When CdZnSSe (space group No. 156) (+1.5% (0001) biaxial strain) is calculated with r2SCAN, the hole eff. mass (directional harmonic avg.) is 0.389 mₑ, the E_strained − E_unstrained is 3.178 meV atom⁻¹ and the ⟨σ∥⟩ (tension positive) is 1.514 GPa.

When Ag3Cu3Sn2 (space group No. 6) (ε_[001] = -1.6%, uniaxial) is calculated with PBEsol, the atomic volume is 16 Å³/atom.

When AlBN2 (space group No. 26) (ε_[100] = +3%, uniaxial) is calculated with CHGNet 0.3.0+D3(BJ) (machine-learned potential), the atomic volume is 8 Å³/atom.

We ran PBE on LaTiGe (space group No. 129) and found that its near-Fermi-level density of states (DOS, window half-width ≈ 0.2 eV) is 1.220 states/eV per atom, its spin polarisation near the Fermi level is -5.06 % and its largest local spin magnetic moment μ_spin is 0.173 μB.

We ran PBEsol on HfMoN2 (space group No. 187) (strained +4.5% in shear between [11-20] and [1-100]) (remark: doubtful) and found that its E_strained − E_unstrained is 3.077 meV atom⁻¹.

We ran SevenNet-0+D3(BJ) (machine-learned potential) on a 2D slab of SnSe2 (stannic selenide) (strained +2.4% along both in-plane axes) and found that its frequency of the lowest Γ-point optical mode (negative values denote imaginary frequencies) is 109.5 1/cm.

We ran PBE+D3(BJ) on LiIn (space group No. 221) (remark: doubtful) and found that its near-Fermi-level density of states (DOS, window half-width ≈ 0.2 eV) is 0.301 states/eV per atom.

When a 2D slab of BSb (boron antimonide) is calculated with SevenNet-0 (machine-learned potential) (remark: without LO-TO splitting), the highest optical phonon frequency at Γ is 476 1/cm.

We ran PBEsol on MgCd2ZnS4 (space group No. 156) and found that its static dielectric constant is 9.

When PtAgCu2 (space group No. 160) is calculated with PBEsol, the near-Fermi-level density of states (DOS, window half-width ≈ 0.2 eV) is 0.342 states/eV per atom, the mean Fermi velocity ⟨vF⟩ is 8.763 10⁵ m/s, the direction-averaged Drude plasma frequency is 7.192 eV, the ωp (basal plane) is 7.645 eV, the Drude plasma energy ħω_p along the c axis is 6.188 eV and the mean ρ0 × λ over crystal directions is 8.644 10⁻¹⁶ Ω m².

We ran PBE on CrNiHgZn (space group No. 99) (at a pressure of 8 GPa) and found that its total magnetic moment per atom is 0.9 μ_B/atom.

When NaMnAs (space group P4/nmm) is calculated with r2SCAN, the theoretical band gap Eg is 0.8 eV.

When HfTiMo2Si4 (space group No. 6) is calculated with LAK, the theoretical band gap Eg is 0.0 eV.

We ran PBE on TiO2 (titanium(IV) oxide) (space group No. 15) and found that its atomic volume is 16 Å³/atom. Measurements on TiO2 (P42/mnm) find a volume of 10.40 Å³/atom (diffraction).

We ran r2SCAN on TaNb4C5 (space group C2/m) (on the lattice of TaNb4N5) and found that its near-Fermi-level density of states (DOS, window half-width ≈ 0.2 eV) is 0.325 states/eV per atom.

When TiNbO4 (space group Pmn21) is calculated with SevenNet-l3i5 (machine-learned potential), the G_VRH is 80.95 GPa and the modulus of elasticity (Hill average) is 214.6 GPa.

We ran PBE on SrCu3Ru4O12 (space group Im-3) and found that its a is 7.498 angstrom, its crystallographic density Dx is 6.890 g/cc and its avg. NN distance rNN is 1.990 angstrom.

We ran PBE on Rb3NbO8 (space group I-42m) and found that its atomic volume is 18 Å³/atom.

When TaNbSe5 (space group No. 6) is calculated with WC, the near-Fermi-level density of states (DOS, window half-width ≈ 0.2 eV) is 0.603 states/eV per atom.

When Fe2CoPt (space group No. 65) (same cell size and shape as Fe2CoNi) is calculated with TPSS, the near-Fermi-level density of states (DOS, window half-width ≈ 0.2 eV) is 1.010 states/eV per atom, the mean Fermi velocity ⟨vF⟩ is 2.954 10⁵ m/s, the spin polarisation near the Fermi level is -9.12 % and the largest local spin magnetic moment μ_spin is 2.367 μB.

We ran PBEsol on pyrochlore Dy2Hf2O7 and found that its largest local spin magnetic moment μ_spin is 4.820 μB.

When In2GaAl2P5 (space group Imm2) is calculated with PET-OMat-S (machine-learned potential), the atomic volume is 23 Å³/atom.

When ZrO2 (zirconium(IV) oxide) (space group No. 137) (at a pressure of 1.5 GPa) is calculated with PBEsol, the frequency of the lowest Γ-point optical mode (negative values denote imaginary frequencies) is 127.9 1/cm, the average high-frequency dielectric constant is 5.604, the zero-frequency electronic refractive index (directional average) is 2.367 and the extraordinary minus ordinary refractive index is -0.121. Experiment gives ZrO2 (baddeleyite, P21/c) at ambient pressure a size of the birefringence of 0.07 (single crystal, at 589 nm). Experiment gives ZrO2 (tetragonal, P42/nmc) a refractive index of 2.05 (film, visible region, approximate). Experiment gives ZrO2 (tetragonal, P42/nmc) at ambient pressure an electronic permittivity of 4.9 (average over directions).

We ran r2SCAN on Sc2TaNbO8 (space group P2) (+2.25% shear strain between [010] and [100]) and found that its avg. NN distance rNN is 1.948 angstrom, its shortest center-to-vertex distance in the O coordination polyhedron is 1.873 angstrom and its longest O bond length in the first coordination shell is 2.231 angstrom.

We ran PBE on Ti3WSi8 (space group No. 8) and found that its heat of formation is -0.4 eV atom⁻¹.

We ran r2SCAN on a sheet of ZrSnSe2Te2 (remark: doubtful) and found that its work function Φ is 5.3 eV.

We ran LDA on bcc elemental iron (ε_[001] = +1.2%, uniaxial) and found that its near-Fermi-level density of states (DOS, window half-width ≈ 0.2 eV) is 0.978 states/eV per atom, its mean Fermi velocity ⟨vF⟩ is 4.078 10⁵ m/s, its spin polarisation near the Fermi level is 44.08 % and its largest local spin magnetic moment μ_spin is 2.122 μB. When unstrained Fe (Im-3m) is measured, the ordered moment is 2.2 μB (for Fe, polarized neutron diffraction).

When TaCrAlC (space group P-3m1) (at 15 GPa) is calculated with r2SCAN, the near-Fermi-level density of states (DOS, window half-width ≈ 0.2 eV) is 0.333 states/eV per atom.

When α-elemental gallium (-3.6% (001) biaxial strain) is calculated with MS2, the near-Fermi-level density of states (DOS, window half-width ≈ 0.2 eV) is 0.216 states/eV per atom.

When Ga4PAs3 (space group No. 38) (-3% (001) biaxial strain) is calculated with r²SCAN+rVV10, the atomic volume is 21 Å³/atom.

When a sheet of HfSTe (+1.2% biaxial strain in its plane) is calculated with r2SCAN, the theoretical band gap Eg is 0.5 eV.

We ran LDA on SnP (tin monophosphide) (space group No. 164) and found that its heat of formation is 0.0 eV atom⁻¹.